{"formula": "YBaCuFeO5", "sg": "P4mm", "case": "+2.4% biaxial strain in the (001) plane", "xc": "DFT-PBEsol", "magnetic moment per atom [μB per atom]": 0.49}
{"formula": "rock-salt TlCl", "sg": "Fm-3m", "experimental value": "density 6.37 g/cm³ (NaCl structure); TlCl (Fm-3m): a = 6.3 Å (film)", "xc": "DFT-PBEsol", "theoretical density [g cm⁻³]": 6.287, "mean nearest-neighbor separation [Å]": 3.164, "lattice parameter a [Å]": 6.328, "mean Tl-site bond distance (CN = 6) [Å]": 3.164}
{"formula": "BaSrRu2O6", "sg": "Amm2", "xc": "DFT (LDA)", "E_form [eV atom⁻¹]": -2.22}
{"formula": "monoclinic KScCd2F8", "sg": "Cm, #8", "case": "+0.75% uniaxial strain along [010]", "xc": "MACE-MPA-0 (machine-learned potential)", "volume per atom [Å³ per atom]": 19.0}
{"formula": "CoNi", "sg": "P4/mmm", "experimental value": "CoNi (alloy, Fm-3m): saturation moment per atom 1.235 μB (magnetic induction)", "xc": "DFT (LDA)", "magnetic moment per atom [μB per atom]": 1.09}
{"formula": "FeNiO2", "sg": "C2/m", "case": "+1% uniaxial strain along [010]", "xc": "PBE+U", "magnetic moment per atom [μB per atom]": 0.00}
{"formula": "orthorhombic perovskite barium titanate", "experimental value": "volume 12.85 Å³/atom (diffraction)", "xc": "rigid-ion Morse (force field)", "remark": "doubtful", "volume per atom [Å³ per atom]": 12.8}
{"formula": "Mn3FeNi12", "sg": "P4/mmm", "case": "+4.5% biaxial strain in the (001) plane, other dimensions held", "xc": "DFT-PBEsol", "magnetic moment per atom [μB per atom]": 1.23}
{"formula": "trigonal LiAgB2Si2", "sg": "P-3m1, #164", "case": "on the lattice of LiCuB2Si2", "xc": "TPSS", "density of states within about 0.2 eV of the Fermi energy [states/eV per atom]": 0.139}
{"formula": "ZrO2", "sg": "P42/nmc", "case": "+4.5% shear strain between [001] and [100]", "xc": "AM05", "effective mass of electrons [m_0]": 0.77}
{"formula": "monoclinic Ti2TaNbSi8", "sg": "Cm, #8", "case": "+0.5% uniaxial strain along [001]", "xc": "optB88-vdW", "density of states within about 0.4 eV of the Fermi energy [states/eV per atom]": 0.397}
{"formula": "tetragonal diiron arsenide (Fe2As)", "sg": "P4/nmm, #129", "experimental value": "a = 3.634, c = 5.985 Å (Cu2Sb type)", "xc": "DFT (LDA)", "theoretical density [g cm⁻³]": 8.751, "mean nearest-neighbor separation [Å]": 2.313, "lattice parameter a [Å]": 3.517, "unit cell dimension c [Å]": 5.726, "average distance from the Fe site to the atoms in its nearest-neighbour shell [Å]": 2.489}
{"formula": "Zr3Ge3N8", "sg": "R3", "xc": "SevenNet-l3i5 (machine-learned potential)", "remark": "doubtful: it relaxed to a cell whose proportions differ from the given one's by over 8%", "E_form [eV atom⁻¹]": -0.63}
{"formula": "ScSbSeSTe", "case": "sheet, -1% biaxial strain in its plane", "xc": "DFT-PBE", "harmonic average of the effective mass of holes over crystal directions [m_0]": 0.221, "strain energy Es [meV atom⁻¹]": 1.810, "average in-plane stress (tensile positive) [N/m]": -0.987}
{"formula": "tetragonal Li2TaNbO6", "sg": "P4/mmm, #123", "xc": "DFT-PBEsol", "softest optical mode frequency at q = 0 (negative if unstable) [1/cm]": -233.3, "average high-frequency dielectric constant": 5.721, "mean long-wavelength refractive index": 2.392, "double refraction (ne − no)": 0.000}
{"formula": "K4Li2AsP", "sg": "Amm2", "case": "+3% biaxial strain in the (001) plane", "xc": "HSE06@PBE", "calculated minimum direct energy gap [eV]": 1.494}
{"formula": "C11b niobium disilicide", "case": "-0.5% biaxial strain in the (001) plane", "experimental value": "unstrained NbSi2 (hexagonal, P6222): density 5.69 g/cm³ (from X-rays)", "xc": "DFT (LDA)", "lattice parameter a [Å]": 3.228, "unit cell dimension c [Å]": 8.184, "theoretical density [g cm⁻³]": 5.807, "mean nearest-neighbor separation [Å]": 2.651, "distance from niobium to the closest atom in its first coordination shell [Å]": 2.667, "longest Nb bond length in the first coordination shell [Å]": 2.713}
{"formula": "monoclinic NbW2MoSi8", "sg": "P2/m, #10", "case": "+1.5% biaxial strain in the (010) plane", "xc": "DFT (LDA)", "remark": "doubtful", "strain energy Es [meV atom⁻¹]": 7.877}
{"formula": "rhombohedral SnSi4", "sg": "R3m, #160", "case": "-2.4% biaxial strain in the (0001) plane", "xc": "SevenNet-0 (machine-learned potential)", "strain energy Es [meV atom⁻¹]": 10.65, "average in-plane normal stress (+ tensile, − compressive) [GPa]": -3.213}
{"formula": "trigonal WTiS3Se", "sg": "P3m1, #156", "case": "at 3 GPa", "xc": "r2SCAN+rVV10", "density of states within about 0.2 eV of the Fermi energy [states/eV per atom]": 0.258}
{"formula": "trigonal GeBiSb3Se7", "sg": "P3m1, #156", "xc": "rVV10", "E_form [eV atom⁻¹]": -0.28}
{"formula": "CaMnFeP2", "sg": "I-4m2", "xc": "PET-OMat-S (machine-learned potential)", "compression modulus [GPa]": 83}
{"formula": "MgPbO2", "sg": "P4mm", "xc": "DFT (r2SCAN)", "calculated minimum direct energy gap [eV]": 2.130}
{"formula": "trigonal InGa3Se3S", "sg": "P3m1, #156", "case": "at 6 GPa", "xc": "rev-vdW-DF2", "volume per atom [Å³ per atom]": 22.1}